MgCdS$_2$ [Cm], (010) face, d$_{slab}$ = 4.1 Å | HSE06 hybrid DFT | computed direct gap E$_g$,dir 3.838 eV
Tl2CdGeSe4 [I-42m], (001) surface, 6.7 Å film | HSE06 hybrid DFT | computed direct gap E$_g$,dir 0.598 eV [observed: bulk Tl2CdGeSe4 (tetragonal, I-42m): band gap 1.71 eV]
gallium tantalate [Pbcn], (010) face, d$_{slab}$ = 11.6 Å | HSE06 hybrid DFT | computed direct gap E$_g$,dir 4.896 eV
Ca3Al2O6 [I4/mmm], (101) surface, 10.8 Å film | HISS | computed direct gap E$_g$,dir 5.729 eV
Cs3Rb2CuSb2 [R-3m] | HSE06 hybrid DFT | computed direct gap E$_g$,dir 1.813 eV
monoclinic OSSb2Se [C2/m] | HSE06+D3 | computed direct gap E$_g$,dir 1.648 eV
Pb$_5$SSe$_2$Te$_2$ [I4mm] | HSE06 hybrid DFT | computed direct gap E$_g$,dir 0.929 eV
Pd$_2$TeSe$_6$ [P$\bar{3}$1m], (11$\bar{2}$0) face, d$_{slab}$ = 10.1 Å | r2SCAN meta-GGA | computed direct gap E$_g$,dir 0.599 eV
Ga$_5$N$_2$As$_2$Sb [R3m], (11$\bar{2}$0) face, d$_{slab}$ = 7.4 Å | HSE06 hybrid DFT | computed direct gap E$_g$,dir 1.753 eV
LiO [Pnma] | HSE06 hybrid DFT | computed direct gap E$_g$,dir 5.591 eV [observed: LiO (P63/mmc): optical gap 3.0 eV (powder, 295 K, UV/Vis diffuse reflectance)]
Cs$_2$PbBr$_4$ [C2/m], (100) face, d$_{slab}$ = 18.7 Å | r2SCAN+D3(BJ) | computed direct gap E$_g$,dir 3.410 eV
Ag$_2$CdP$_2$S$_6$ [C2/c] | HSE03 | computed direct gap E$_g$,dir 2.763 eV | directional harmonic mean hole mass ⟨1/m$_h$*⟩⁻¹ 1.112 m_0 [observed: band gap 2.49 eV (298 K, diffuse reflectance)]
YH$_2$Cl [P6/mmm], (11$\bar{2}$0) face, d$_{slab}$ = 15.2 Å | HSE06 hybrid DFT | computed direct gap E$_g$,dir 1.932 eV
Pb$_2$CdS$_3$ [Cmcm], (001) face, d$_{slab}$ = 5.8 Å | r2SCAN+SOC | computed direct gap E$_g$,dir 1.787 eV
Pb2STe [R3m], (11-20) surface, 8.5 Å film | HSE06 hybrid DFT | computed direct gap E$_g$,dir 1.971 eV
Ba$_2$CaS$_3$ [Immm] | N12-SX | computed direct gap E$_g$,dir 3.359 eV
Hf2SnS5Se [Cm], sheet, 1 layer | HISS | computed direct gap E$_g$,dir 2.527 eV
FeSeS [P213], (001) surface, 5.5 Å film | HSE12 | computed direct gap E$_g$,dir 3.432 eV
FrNaH$_2$ [P4/nmm], (100) face, d$_{slab}$ = 9.0 Å | HSE06 hybrid DFT | computed direct gap E$_g$,dir 3.368 eV
PdTl$_2$Br$_2$Cl$_4$ [I4/mmm], (101) face, d$_{slab}$ = 11.3 Å | DFT-LDA | computed direct gap E$_g$,dir 1.042 eV
orthorhombic CsMnO4 [Pnma] | HISS+SOC | computed direct gap E$_g$,dir 4.261 eV
SrAc$_2$S$_2$H$_4$ [I4/mmm], (100) face, d$_{slab}$ = 8.3 Å | HSEsol | computed direct gap E$_g$,dir 2.368 eV
calcium iodide [R$\bar{3}$m], 2D slab, thickness 1 layer | r2SCAN+rVV10 | computed direct gap E$_g$,dir 4.909 eV
AcFBrI [R3m], sheet, 3 layers | r2SCAN+D3(BJ) | computed direct gap E$_g$,dir 3.902 eV
MgLa$_2$SnO$_6$ [R$\bar{3}$], (11$\bar{2}$0) face, d$_{slab}$ = 11.4 Å | MVS | computed direct gap E$_g$,dir 3.692 eV
Hg$_2$Zn$_2$SeTe$_3$ [P3m1], (11$\bar{2}$0) face, d$_{slab}$ = 8.7 Å | EV93 | computed direct gap E$_g$,dir 1.371 eV
MgSi$_2$O$_5$ [Cmcm], (001) face, d$_{slab}$ = 14.4 Å | HSE12s | computed direct gap E$_g$,dir 5.680 eV
InGaSSe [Pmn2$_1$], (100) face, d$_{slab}$ = 9.7 Å | GGA-PBEsol | computed direct gap E$_g$,dir 1.121 eV
CuCd$_2$GaS$_4$ [Cm], (010) face, d$_{slab}$ = 3.9 Å | GGA-PBEsol | computed direct gap E$_g$,dir 1.628 eV
ZrSnS$_2$Se$_2$ [C2/m] | HSE06+D3 | computed direct gap E$_g$,dir 1.362 eV
In$_3$Ga$_2$Sb$_5$ [I$\bar{4}$m2] | HSE06 hybrid DFT | computed direct gap E$_g$,dir 0.324 eV
CsYCdBr$_6$ [P312], (11$\bar{2}$0) face, d$_{slab}$ = 14.3 Å | SOGGA | computed direct gap E$_g$,dir 3.052 eV